{"compound": "zinc blende CdS", "space_group": "F-43m", "system": "(001) plane strained biaxially by -1.5%", "method": "HSE06", "theoretical smallest direct gap [eV]": 1.819, "experiment": "unstrained CdS (sphalerite, F-43m): band gap 2.42 eV (298 K)"}
{"compound": "SnZnO2", "space_group": "P4mm", "method": "HSE06@PBE", "theoretical smallest direct gap [eV]": 2.434}
{"compound": "Al3GaO6", "space_group": "R3", "system": "at 12 GPa", "method": "GW (G₀W₀@PBE)", "theoretical smallest direct gap [eV]": 8.024, "experiment": "Al3GaO6 (alloy, R-3c): band gap 7.88 eV (film, XPS energy-loss onset)"}
{"compound": "Cd3AlGaSnO8", "space_group": "Cm", "system": "(010) in-plane biaxial strain of +2%, no out-of-plane cell relaxation", "method": "PBE", "theoretical smallest direct gap [eV]": 0.508}